Simulation summary

Zr₃TiBi₂As₂ in P3m1 / r2SCAN-L / calculated band gap E_g 0.0 eV
PtSSe in C2/m, under biaxial strain of -1.2% in the (100) plane / optPBE-vdW / energy difference ΔE with respect to the unstrained lattice 3.524 meV per atom / average in-plane stress (tensile positive) -2.055 GPa
K₃Tl₂InI₆ in Cm / WC / m_e* 0.35 m0
Sr₂Fe₂OS₂Cl₂ in I4/mmm / r2SCAN+rVV10 / magnetization M 0.9 μB per atom
zinc-blende magnesium telluride, +2% uniaxial deformation along [110], cell otherwise fixed / DSH / calculated E_g^dir 3.564 eV [measured: unstrained MgTe (F-43m): band gap = 3.6 eV]
Au₂In₅Sn₃ in P1 / PBEsol / Hill-averaged shear modulus G_H 15.47 GPa / VRH Young's modulus 42.71 GPa / ω_max(Γ) of the simulation cell 144.4 cm-1 / polycrystalline Poisson's ratio ν (Hill average) 0.381 / v_L (polycrystal) 2.976 km s⁻¹ / transverse sound velocity v_t of the polycrystalline aggregate 1.307 km s⁻¹
BeZnTe2 in P-4m2, -1.6% uniaxial strain along [110] / PBEsol / lowest optical-branch frequency at the BZ center (negative for an imaginary mode) 73.11 cm-1 / mean clamped-ion dielectric constant 8.247 / Tr(κ_L)/3 at 300 K 21.02 W/m·K / in-plane (⊥ c) lattice thermal conductivity at 300 K 22.07 W/m·K / κ_L,c(300 K) 18.91 W/m·K / κ_l,avg (300 K, no isotope scattering) 22.84 W/m·K
Mg4ZnO5 in Immm, at 8 GPa / TM / average volume per atom 9 Å³/atom
MnNi5P in P4/mmm / PET-OMat-S (machine-learned potential) / K_0 179 GPa
ZrRuFeSi in F-43m / PBEsol (remark: doubtful: the gap is so narrow that the bands may be inverted) / m_e* 0.54 m0
Ca₂N₂S in C2/c, uniaxial strain ∥ [010]: +0.8% / r2SCAN / lowest optical-branch frequency at the BZ center (negative for an imaginary mode) 92.78 cm-1
Na3BiS4 in I-43m / MACE-MPA-0 (machine-learned potential) (remark: without LO-TO splitting) / highest Γ-point phonon frequency 318 cm-1
Li₂AcBSe₂S₂ in Fmm2 / PBEsol / v_L (polycrystal) 4.494 km s⁻¹ / transverse sound velocity v_t of the polycrystalline aggregate 2.484 km s⁻¹ / Debye characteristic temperature from elastic data 305.3 K
Mg₃Cu₂In in P4/mmm, under biaxial strain of +1.5% in the (001) plane / LDA / calculated band gap E_g 0.0 eV
Rb₂Li₂GeO₄ in C2/m / LDA (remark: doubtful: it includes the strain energy of another functional's geometry) / ΔE_f -2.0 eV/atom
Eu3Bi2 in P-3m1 / r2SCAN / average volume per atom 38 Å³/atom
ruthenium oxide in P4₂/mnm / r2SCAN / average DOS within approximately ±0.2 eV of the Fermi level 0.507 states/eV per atom / orientationally averaged unscreened plasma frequency 3.395 eV / ħω_p,ab 3.450 eV / Drude plasma frequency for light polarized along c 3.281 eV / ⟨ρλ⟩ (orientational average) 14.25 10⁻¹⁶ Ω m² / ρλ perpendicular to the c-axis 13.88 10⁻¹⁶ Ω m² [measured: plasma energy = 5.22 eV (Drude term of Drude-Lorentz fit, bulk), plasma energy = 3.16 eV (in the basal plane, for light polarised along a, at 10 K and at room temperature, from optical reflectivity, on a single crystal)]
TaRhAu₂ in P4/mmm / r2SCAN / average DOS within approximately ±0.2 eV of the Fermi level 1.138 states/eV per atom / mean Fermi speed 2.733 10⁵ m/s
In5GaP4Sb2 in C222 / PBEsol / average volume per atom 27 Å³/atom
BaMg₂Sb₂ in I4/mmm / SCAN / calculated band gap E_g 0.7 eV
Tl₃IBr₂ in Immm / BEEF-vdW / K_0 12 GPa
Ti2CuAg3 in P-6m2, -0.75% biaxial strain in the (11-20) plane / SevenNet-l3i5 (machine-learned potential) (remark: without LO-TO splitting) / highest Γ-point phonon frequency 212 cm-1
TiSi₂C₃ in P3m1, under biaxial strain of -0.5% in the (10-10) plane / PBEsol / lowest optical-branch frequency at the BZ center (negative for an imaginary mode) 127.0 cm-1 / Tr(κ_L)/3 at 300 K 125.3 W/m·K / in-plane (⊥ c) lattice thermal conductivity at 300 K 159.2 W/m·K / κ_L,c(300 K) 57.42 W/m·K / κ_l,avg (300 K, no isotope scattering) 142.3 W/m·K
Ta₄Nb₄MnFe in Cmmm, uniaxial strain ∥ [010]: +2.4% / r2SCAN+SOC / calculated band gap E_g 0.0 eV